Simulation summary

Compound & Symmetry & Case & Functional & Remark & Result & lab value \\
\hline
In$_{3}$GaAl$_{2}$As$_{6}$ & P3m1 & - & DFT (PBEsol) & - & elastic stiffness c44 25.22 GPa; polycrystalline Poisson's ratio ν (Hill average) 0.286; Vickers hardness H$_{V}$ from an empirical formula 4.627 GPa; longitudinal sound velocity v$_{l}$ (polycrystalline) 4.525 km/s; shear sound speed (polycrystalline) 2.476 km/s; Debye temperature Θ$_{D}$ from the average sound velocity 279.6 K & - \\
Au$_{5}$Sn & R32 & - & r2SCAN+rVV10 & - & average volume per atom 18.1 Å³/atom & volume = 17.88 Å³/atom (diffraction) \\
Pd$_{2}$Ni$_{4}$ZnCd$_{5}$ & I4/mmm & - & hybrid DFT (HSE06) & - & density of states N(E) averaged over approximately E$_{F}$ ± 0.4 eV 0.300 states/eV per atom; ΔE$_{mix}$ vs. P4/mmm PdNi$_{2}$Zn$_{3}$ and P4/mmm PdNi$_{2}$Cd$_{3}$ 11.58 meV atom⁻¹ & - \\
AgGeSeF & P4/nmm & - & N12 & without LO-TO splitting & highest Γ-point phonon frequency 248 cm⁻¹ & - \\
tantalum digermanide & P6$_{2}$22 & at 10 GPa & DFT (r2SCAN) & - & lowest ω$_{opt}$(Γ) (< 0 if imaginary) 77.80 cm⁻¹ & - \\
MgLa3Y2 & P4/mmm & +0.75% uniaxial strain along [110] & DFT (PBEsol) & without LO-TO splitting & highest Γ-point phonon frequency 197 cm⁻¹ & - \\
MgInAlSe3S & P1 & - & DFT (PBEsol) & - & E$_{form}$ -0.88 eV/atom & - \\
CrAu$_{3}$ & Pm$\bar{3}$m & - & DFT (PBEsol) & - & density of states N(E) averaged over approximately E$_{F}$ ± 0.2 eV 0.481 states/eV per atom; mean Fermi speed 4.772 10⁵ m/s; DOS spin polarization near E$_{F}$ 4.74 %; maximum atom-resolved spin moment 3.699 Bohr magnetons & - \\
SnMo$_{4}$S$_{3}$Se$_{7}$ & P3m1 & - & r2SCAN+rVV10 & - & average volume per atom 20.8 Å³/atom & - \\
K$_{4}$Pt$_{2}$Se$_{3}$S & C2 & - & DFT (r2SCAN) & - & highest Γ-point phonon frequency of the simulation cell 301.2 cm⁻¹; ΔE$_{mix}$ vs. Immm K$_{2}$PtSe$_{2}$ and Immm K$_{2}$PtS$_{2}$ 4.508 meV atom⁻¹ & - \\
As5P3 & P3m1 & +3% uniaxial strain along [11-20] & HSE06+D3(BJ) & - & density of states N(E) averaged over approximately E$_{F}$ ± 0.2 eV 0.129 states/eV per atom; total energy per atom referenced to zero strain 7.831 meV atom⁻¹; σ$_{uniaxial}$ (tensile > 0) 3.862 GPa & - \\
Ca2Ta2O7 & C2/m & - & r2SCAN+D3(BJ) & - & average ε$_{∞}$ 3.211; isotropically averaged refractive index n(λ → ∞) 1.792 & - \\
Ta$_{3}$Ni & Pm$\bar{3}$n & on the lattice of Ta3Pd & DFT (r2SCAN) & - & density of states N(E) averaged over approximately E$_{F}$ ± 0.2 eV 0.979 states/eV per atom; maximum atom-resolved spin moment 0.000 Bohr magnetons & - \\
MgRh$_{2}$B$_{2}$ & I4/mmm & - & MACE-MPA-0 (machine-learned potential) & - & Hill shear modulus 78.28 GPa; Young's modulus (Voigt–Reuss–Hill average) 200.6 GPa; elastic stiffness c11 253.3 GPa; elastic stiffness c12 145.7 GPa; elastic stiffness c13 108.4 GPa; elastic stiffness c33 180.2 GPa & - \\
Ir$_{2}$Si$_{3}$ & P6$_{3}$/mmc & - & PET-OMat-S (machine-learned potential) & - & average volume per atom 15.5 Å³/atom & - \\
TiS & P63/mmc & -1.6% biaxial strain in the (10-10) plane & hybrid DFT (HSE06) & doubtful: the average over energy may be far from the value at the Fermi level itself, and can even change the other way & density of states N(E) averaged over approximately E$_{F}$ ± 0.2 eV 0.325 states/eV per atom & - \\
LaAg3Si2 & Cmmm & - & DFT (PBEsol) & - & average volume per atom 18.8 Å³/atom & - \\
SnGe$_{5}$S$_{2}$Te$_{4}$ & Cm & - & hybrid DFT (HSE06) & - & average volume per atom 26.4 Å³/atom & - \\
MgLi$_{2}$SnSe$_{3}$Te & Cm & - & r2SCAN+SOC & - & average volume per atom 27.2 Å³/atom & - \\
CdZnTe$_{2}$ & Pmm2 & +2% biaxial strain in the (001) plane & DFT (PBEsol) & - & calculated E$_{g}$ 0.79 eV & - \\
Mn3FeNi2 & P4/mmm & +3% biaxial strain in the (110) plane & DFT (LDA) & - & density of states N(E) averaged over approximately E$_{F}$ ± 0.2 eV 1.112 states/eV per atom; DOS spin polarization near E$_{F}$ 13.01 %; maximum atom-resolved spin moment 3.330 Bohr magnetons & - \\
MgZr$_{2}$Rh$_{3}$ & P4/mmm & - & hybrid DFT (HSE06) & - & density of states N(E) averaged over approximately E$_{F}$ ± 0.2 eV 0.442 states/eV per atom & - \\
Sn$_{2}$F$_{3}$Cl & Cmcm & - & DFT (PBEsol) & without LO-TO splitting & highest Γ-point phonon frequency 424 cm⁻¹ & - \\
GaIn$_{3}$PAs$_{3}$ & Cm & - & SCAN+rVV10 & - & average volume per atom 25.9 Å³/atom & - \\